Computed values

1. HAlSe2 in Pnma: PBE V/N 22 Å3/atom
2. Ni4Cu5Sn3 in P3m1: PW91 (remark: doubtful: it includes the strain energy of another functional's geometry) formation enthalpy 0.0 eV per atom
3. monoclinic KInP2S7 in C2, biaxial ε_∥ = -2.25%, (001) plane: LDA conduction-band effective mass 1.23 m_e
4. tetragonal ScTiCu2 in P4/mmm, biaxial ε_∥ = -1.2%, (001) plane: PBEsol net spin moment 0.1 μB per atom
5. Hf2ZrSnSe8, nanosheet, in-plane ε_xx = ε_yy = -1%: PBEsol mean nearest-neighbor separation 2.660 Å, height difference Δz between the highest and lowest atoms 3.212 Å, minimum distance from Zr to its nearest neighbors 2.674 Å, maximum distance from Zr to its first-shell neighbors 2.676 Å
6. tetragonal Sr2NbSnO6 in P4/m: MACE-MPA-0 (machine-learned potential) formation enthalpy -2.6 eV per atom
7. Ta6CN2 in P312, +2.4% uniaxial strain along [0001], other dimensions held: LDA average DOS within approximately ±0.2 eV of the Fermi level 0.302 states/eV per atom, uniaxial tensile stress (negative in compression) 11.85 GPa
8. SrCaNi5Zn5 in Cmm2, -3% uniaxial strain along [100]: LDA average DOS within approximately ±0.4 eV of the Fermi level 0.516 states/eV per atom, strain energy per atom 5.656 meV atom⁻¹, uniaxial tensile stress (negative in compression) -4.277 GPa
9. CuPt2Al in P3m1, at 10 GPa: PBEsol V/N 13 Å3/atom
10. orthorhombic SnHfSiO6 in P2221, P2221 site ordering, fraction of unlike pairs = 0%: MACE-MPA-0 (machine-learned potential) ΔE vs. P2 order 5.964 meV atom⁻¹
11. monoclinic Sn2HfGeN4 in Cm: PBEsol cell length a 9.404 Å, lattice constant b 5.808 Å, lattice parameter c 5.292 Å, ρ_calc 7.448 g/cm3, mean nearest-neighbor separation 1.982 Å, cell angle beta (conventional cell) 122.9 °
12. FeNiB in Ima2, +1.2% uniaxial strain along [010]: PBEsol cell length a 4.172 Å, lattice constant b 5.047 Å, lattice parameter c 4.939 Å, ρ_calc 8.005 g/cm3, mean nearest-neighbor separation 2.110 Å, minimum distance from Fe to its nearest neighbors 2.128 Å
13. zirconium carbosulfide MAX phase: LAK calculated band-gap energy 0.0 eV [expt.: band gap = 0 eV (211 MAX phase, hexagonal, metallic, no gap)]
14. gold (Au): PBEsol ρ_calc 19.25 g/cm3, mean nearest-neighbor separation 2.886 Å, cell length a 4.081 Å, mean distance between the gold site and the 12 closest atoms 2.886 Å [expt.: density = 19.32 g/cm³ (fcc, 273 K), a = 4.079 Å (cubic, 300 K)]
15. HfSTe, nanosheet, in-plane ε_xx = ε_yy = +2.25%: PET-MAD-S 1.6+D3(BJ) (machine-learned potential) (remark: without LO-TO splitting) highest optical phonon frequency at Γ 292 cm⁻¹
16. hexagonal ZrSiC2 in P63mc: PBE wavenumber of the lowest-lying optical phonon at the Brillouin zone centre (negative if imaginary) 15.08 cm⁻¹
17. monoclinic NbW2TaSi5 in Cm: PET-OMat-S (machine-learned potential) bulk modulus K 190 GPa
18. triclinic CaFe2As2O8 in P1: r2SCAN largest on-site spin moment 3.630 μ_B
19. orthorhombic HfZrGe2O8 in Amm2: r2SCAN (remark: doubtful: it includes the strain energy of another functional's geometry) formation enthalpy -2.6 eV per atom
20. SnGeBi4Se8, nanosheet: PW91 calculated lowest direct bandgap 0.894 eV
21. tetragonal AgCuGa2Se4 in I-4, uniaxial ε_[110] = -2.25%, ε_⊥ = 0: MACE-MPA-0 (machine-learned potential) strain energy per atom 3.349 meV atom⁻¹, uniaxial tensile stress (negative in compression) -2.004 GPa
22. cubic ordered Hf0.25Zr0.75Se2 in P-43m: GFN1-xTB (tight binding) calculated band-gap energy 0.4 eV
23. tungsten ditelluride (WTe2), nanosheet: r2SCAN (remark: without LO-TO splitting) highest optical phonon frequency at Γ 247 cm⁻¹
24. orthorhombic Mn3Fe5 in Cmm2: PBEsol V/N 11 Å3/atom